1. trigonal TlIn₂P₃ (space group P3m1), +1.5% [11̄00] uniaxial strain: PBE+D3(BJ) strain energy per atom 1.354 meV atom⁻¹, uniaxial stress (+ tensile, − compressive) 1.129 GPa
2. rhombohedral PbSnSb₂ (space group R3m): PBE+D3(BJ) cell volume per atom 40 A^3/atom
3. tetragonal Mg₂ZrTiO₆ (space group P4mm): PBEsol average electron effective mass 0.49 m_0
4. rhombohedral ordered W₀.₅Mo₀.₅S₂ (space group R3m), (0001)-plane biaxial strain: +0.75%: r2SCAN hole effective mass (harmonic mean over directions) 0.600 m_0
5. AlGaV2Se8 (space group C2), -1.5% biaxial strain in the (001) plane: PBE0+D3(BJ)-ATM calculated E_gap 1.6 eV
6. tetragonal CsHg₄As₃ (space group P4/mmm): r2SCAN (remark: without LO-TO splitting) highest phonon wavenumber at q = 0 (without LO–TO splitting) 131 1/cm
7. monoclinic wolframite scandium orthoniobate, (001)-plane biaxial strain: +2%: PBEsol (remark: doubtful) hole effective mass (harmonic mean over directions) 2.363 m_0
8. trigonal elemental selenium, (0001)-plane biaxial strain: -0.5%: r²SCAN+rVV10 cell volume per atom 27 A^3/atom; vs observed: unstrained Se (P3121): volume = 26.10 Å³/atom (diffraction)
9. palladium(II) selenite, two-dimensional (2D) nanosheet: PBEsol average electron effective mass 1.90 m_0
10. thallium thiogallate, two-dimensional (2D) nanosheet, isotropic in-plane strain of -1%: PBEsol (remark: without LO-TO splitting) highest phonon wavenumber at q = 0 (without LO–TO splitting) 319 1/cm
11. monoclinic Sc₂InBN₄ (space group P2/m): PBEsol mean distance d_avg of the 6 nearest atoms from the B site 2.563 Å
12. monoclinic ZrSnS₂Se₂ (space group C2), uniaxial [010] strain of +3%, laterally clamped: r2SCAN calculated E_gap 1.3 eV
13. rhombohedral In₆GaSb₇ (space group R3m): PET-OMAD-S (machine-learned potential) compression modulus 43 GPa
14. tetragonal ordered Sc₀.₅Ga₀.₅N (space group P4̄m2), +4.5% [100] uniaxial strain: PET-OMat-S (machine-learned potential) strain energy per atom 13.89 meV atom⁻¹, uniaxial stress (+ tensile, − compressive) 7.092 GPa
15. monoclinic In₅PAs₂Sb₂ (space group Cm), (010)-plane biaxial strain: -3.6%: PET-OMat-S (machine-learned potential) cell volume per atom 30 A^3/atom
16. orthorhombic ordered LiCl₀.₈Br₀.₂ (space group Immm), at a pressure of 5 GPa: PBEsol cell volume per atom 15 A^3/atom